Simulation summary

Fe$_{10}$V$_9$O$_{30}$ (space group P1, No. 1) | r2SCAN+U | calculated band gap: 0.53 eV
CoMnO$_2$ (space group Pna2$_1$, No. 33) | r2SCAN+U | calculated band gap: 0.67 eV
VRu$_2$Ir (space group Cmcm, No. 63) | r2SCAN meta-GGA | calculated band gap: 0.00 eV
PdHf$_2$O$_6$ (space group Pnma, No. 62) | HSE06 hybrid DFT | calculated band gap: 3.68 eV
SrBi$_2$NiSe$_5$ (space group P2$_1$/m, No. 11) | r2SCAN meta-GGA | calculated band gap: 0.00 eV
ScCr2As2 (space group I4/mmm) | r2SCAN+rVV10 | calculated band gap: 0.00 eV
Cd$_3$P$_2$ (space group R$\bar{3}$, No. 148) | HSE06 hybrid DFT | calculated band gap: 0.38 eV [experiment: Cd3P2 (tetragonal, P42/nmc): band gap 0.5 eV (approximate value)]
In2Ge3Sb2 (space group Pmn21) | r2SCAN+rVV10 | calculated band gap: 0.00 eV
Pb2CrO5 (space group C2/m) | r2SCAN+rVV10 | calculated band gap: 1.75 eV [experiment: Pb2CrO5 (C2/m): band gap 2.2 eV (film, spectral photoconductivity)]
N₉NaSc₅Ti₂V (space group P3m1) | r2SCAN meta-GGA | calculated band gap: 0.00 eV
ZnFeBaP₂ (space group P4/nmm) | r2SCAN meta-GGA | calculated band gap: 0.00 eV
FeAlO$_3$ (space group C2/m, No. 12) | r2SCAN+U | calculated band gap: 2.80 eV